First-principles data

According to DFT (LDA), TaPt2 in Immm has a volume of 15.4 Å³ per atom. When TaPt2 (Cmcm) is measured, the volume is 15.90 Å³/atom (diffraction).

At the SCAN0 level, BAl2As3 in P3m1, no. 156 shows a computed band gap of 1.96 eV.

According to DFT-HSE06, Cd3HgZn2Te5Se in Cm, no. 8 has a mean distance from Te to its 4 nearest neighbours of 2.774 Å and a mean distance from Se to its 4 nearest neighbours of 2.653 Å.

According to r2SCAN+rVV10, YCuMnGe2 in I-4m2, no. 119 has a density of states within about 0.2 eV of the Fermi level of 0.396 states/eV per atom, a spin polarisation near the Fermi level of -36.53 % and a largest spin moment on one atom of 3.621 μB.

At the DFT (LDA) level, SnZnSe2 in R3m, no. 160 shows a bulk modulus of 32 GPa.

According to r2SCAN+D3(BJ), ordered W0.75Mo0.25S1.25Se0.75 in P3m1, no. 156 (+1.6% strain along the [11-20] axis, no transverse cell relaxation) has a computed smallest direct gap of 1.153 eV.

According to optPBE-vdW, B2NP in Pmn2_1, no. 31 has a volume of 8.8 Å³ per atom.

According to r2SCAN+rVV10, Mg2C3 in C2/m has a computed band gap of 1.88 eV.